Hf2NiCu3AlGa in P3m1 ((0001)-plane biaxial strain: +2.25%, cell clamped out of plane) was studied in PBEsol, where its average DOS within approximately ±0.4 eV of the Fermi level equals 0.437 states/eV per atom, its strain energy equals 15.75 meV per atom and its mean in-plane normal stress in the tension-positive convention equals 7.440 GPa.
Within SOGGA, TaNbVO6 in Cm (ferromagnetic alignment) is found to have a magnetic moment of 0.33 μB per atom.
Within PBEsol, MoRu4Co3 in Cmm2 is found to have an average volume per atom of 12.4 Å^3/atom.
NbWMn2 in P4/mmm (ordered P4/mmm structure with 33% unlike-atom pairs) was studied in r2SCAN, where its average volume per atom equals 13.7 Å^3/atom.
Within HISS, Pd6Ga in R-3 is found to have an average volume per atom of 15.0 Å^3/atom.
Within MACE-MPA-0 (machine-learned potential), Ni7CuIn4 in P-6m2 is found to have a minimum optical phonon frequency ω_min at the Γ point (imaginary modes negative) of -55.93 cm-1.
Within PBEsol+D3(BJ), AgCd2InS4 in Cm is found to have an average volume per atom of 23.5 Å^3/atom.
Within rev-vdW-DF2, CP2OSe2 in P212121 is found to have an average electron effective mass of 1.59 m0.
When unstrained Cs2PtCl6 (Fm-3m) is measured, the optical gap is 2.16 eV (powder). vacancy-ordered double perovskite Cs2PtCl6 in Fm-3m (-0.8% axial strain in the [110] direction) was studied in evGW0@r²SCAN, where its calculated band gap equals 5.01 eV.
Within revTPSS, FePdP in P4/nmm is found to have an average DOS within approximately ±0.2 eV of the Fermi level of 0.749 states/eV per atom, a spin polarisation in the vicinity of the Fermi level of -64.55 % and a maximum local spin moment of 0.822 μB.
Ir7RhNi2 in P3m1 (-3% axial strain in the [0001] direction) was studied in r2SCAN, where its a-axis lattice constant equals 2.736 Å, its unit-cell parameter c equals 20.68 Å, its ρ_calc equals 19.39 g/cm³, its average nearest-neighbor distance ⟨dNN⟩ equals 2.585 Å, its minimum first-shell coordination distance d_min of Ni equals 2.503 Å and its distance from Ni to its farthest first-shell neighbor equals 2.736 Å.
In2B2Al3As7 in R3m (-3% biaxial strain in the (0001) plane) was studied in PBEsol, where its average volume per atom equals 20.7 Å^3/atom.
Within MEAM (force field), CoNi3Al4 in Pmmm (biaxial ε∥ = +1%, (100) plane) is found to have a strain energy of 1.459 meV per atom and a mean in-plane normal stress in the tension-positive convention of 1.901 GPa.
Mg2GePbP4 in I-4 was studied in SevenNet-0 (machine-learned potential), where its second-order elastic constant C44 equals 19.47 GPa, its ν_VRH equals 0.356, its polycrystalline longitudinal sound velocity equals 4.363 km/s, its isotropic aggregate VS equals 2.060 km/s and its Debye characteristic temperature from elastic data equals 235.5 K.
V4Pt in Fmmm (external pressure of 12 GPa) was studied in r2SCAN, where its bulk modulus B0 equals 265 GPa.
Within PET-OMat-S (machine-learned potential), Ba2ZnSeO6 in Fm-3m is found to have a minimum optical phonon frequency ω_min at the Γ point (imaginary modes negative) of 105.1 cm-1.